We ran r²SCAN on Sc$_2$Mg$_2$PdPt$_2$Zn (P-4m2, #115) and found that its V$_{zz}$(Sc) is 0.53 ×10²¹ V/m², its EFG asymmetry parameter η at the Sc site is 0.83, its modulus of the scandium nuclear quadrupole coupling e²Qq/h is 2.80 MHz, its frequency of the uppermost Sc NQR line is 0.556 MHz, its V$_{zz}$(Mg) is 0.23 ×10²¹ V/m² and its EFG asymmetry parameter η at the Mg site is 0.27.

We ran r²SCAN on gallium-I and found that its V$_{zz}$(Ga) is -4.77 ×10²¹ V/m², its EFG asymmetry parameter η at the Ga site is 0.09, its modulus of the gallium nuclear quadrupole coupling e²Qq/h is 19.7 MHz and its frequency of the uppermost Ga NQR line is 9.88 MHz. As measured, it has a field gradient asymmetry of 0.171 (for Ga, at 285 K, by nuclear quadrupole resonance) and a quadrupole coupling of 21.648 MHz (for Ga, for ⁶⁹Ga, at 285 K, by nuclear quadrupole resonance).